Calculated properties

Q: What does N12 give for Ti6C5 (space group C2/m, No. 12)?
A: The density of states within about 0.4 eV of the Fermi level is 0.306 states/eV per atom.

Q: What does GGA-PBEsol give for Sr3CaMg6Ga2 (space group R3m, No. 160)?
A: The density of states within about 0.4 eV of the Fermi level is 0.664 states/eV per atom, the shear modulus (Hill average) is 19.53 GPa, the Young's modulus (Hill average) is 48.53 GPa, the highest zone-centre vibration of the computed cell is 281.2 cm⁻¹, the energy of mixing from Ca2Mg3Ga and Sr2Mg3Ga in the R-3m structure is 2.404 meV/atom and the Poisson's ratio (Hill average) is 0.242.

Q: What does mBEEF give for ZrVCr4 (space group F-43m, No. 216)?
A: The density of states within about 0.4 eV of the Fermi level is 0.815 states/eV per atom.

Q: What does HISS give for TaNbAu3 (space group Cmcm)?
A: The density of states within about 0.4 eV of the Fermi level is 0.479 states/eV per atom and the energy of mixing from Nb2Au3 and Ta2Au3 in the I4/mmm structure is -7.502 meV/atom.

Task: estimate the DFT-LDA result for In4B2As3Sb3 (space group P3m1, No. 156) (remark: doubtful).
Answer: density of states within about 0.4 eV of the Fermi level 0.190 states/eV per atom

Task: estimate the HSE result for Ba4ZnBi5 (space group C2/m, No. 12).
Answer: density of states within about 0.4 eV of the Fermi level 0.286 states/eV per atom

Task: estimate the GGA-PBEsol result for Ta4GeSi7 (space group Pmm2, No. 25).
Answer: density of states within about 0.4 eV of the Fermi level 0.284 states/eV per atom, shear modulus (Hill average) 156.6 GPa, Young's modulus (Hill average) 367.9 GPa, Poisson's ratio (Hill average) 0.175, longitudinal speed of sound in a polycrystal 6.493 km/s and transverse speed of sound in a polycrystal 4.075 km/s

Task: estimate the rVV10 result for VMoO5 (space group P4/n).
Answer: density of states within about 0.4 eV of the Fermi level 0.123 states/eV per atom, spin polarisation near the Fermi level 44.79 % and largest spin moment on one atom 0.643 μB
Experiment gives VMoO5 (P4/n) an ordered moment of 0.41 μB (for V, 2 K, neutron powder diffraction).

Q: What does DFT-LDA give for Fe6BSi2 (space group P-62m, No. 189)?
A: The density of states within about 0.4 eV of the Fermi level is 0.851 states/eV per atom, the spin polarisation near the Fermi level is -39.14 % and the largest spin moment on one atom is 2.068 μB.

Task: estimate the LAK result for Sn3PbGe2Si2 (space group C2, No. 5).
Answer: density of states within about 0.4 eV of the Fermi level 0.054 states/eV per atom

Q: What does BLYP give for Ta3NbAs4O4 (space group P1, No. 1)?
A: The density of states within about 0.4 eV of the Fermi level is 0.390 states/eV per atom.

Task: estimate the GGA-PBEsol result for La2Fe2Al2C (space group C2/m, No. 12).
Answer: density of states within about 0.4 eV of the Fermi level 0.767 states/eV per atom

Task: estimate the vdW-DF2 result for SrYAl2Ga2 (space group Imm2).
Answer: density of states within about 0.4 eV of the Fermi level 0.550 states/eV per atom and energy of mixing from SrYAl4 and SrYGa4 in the F-43m structure 1.183 meV/atom

Task: estimate the DFT-LDA result for Y6Pd2LiAg3 (space group I4mm).
Answer: density of states within about 0.4 eV of the Fermi level 0.806 states/eV per atom

Task: estimate the MS-B86bl result for LuPd2Ag (space group C2/m, No. 12).
Answer: density of states within about 0.4 eV of the Fermi level 0.367 states/eV per atom

Task: estimate the HSEsol result for TaW2Nb (space group Immm, No. 71).
Answer: density of states within about 0.4 eV of the Fermi level 0.625 states/eV per atom